Simulation summary

crystal; symmetry; system; measured; theory; remark; maximum local spin moment [μB]
La3TaO7; P-1; N substituting for O (site 6 of 7), 1 in 28; -; HSE06 hybrid DFT; doubtful: two programs disagree under PBEsol; 0.727
MnTeMoO6; P21212, No. 18; nanosheet, 2 ML; -; HSE03; not the ground state; 4.394
CsVAs2S7; C2; -; -; r2SCAN meta-GGA; -; 1.815
iron(II) tantalate; C2/m, No. 12; -; FeTa2O6 (P42/mnm): ordered moment = 4.08 μB (for Fe); vdW-DF-cx; -; 3.584
Tl3OAt; P63/mmc, No. 194; neutral hydrogen interstitial (H_i), 30 atoms per supercell; -; DD-r2SCANH; doubtful: differences from other cells or methods may come from unequal k-meshes, smearings or other settings; 0.281
Ca2Cr2O5; Cm, No. 8; -; -; r2SCAN+rVV10; not the ground state; 2.504
α-nickel molybdate; -; -; ordered moment = 1.45 μB (for Ni, 1.5 K, neutron powder diffraction); LDA+U; -; 1.687
K2MnGeF6; R-3, No. 148; (10-10) facet, slab thickness = 5.2 Å; -; HSE12; -; 4.285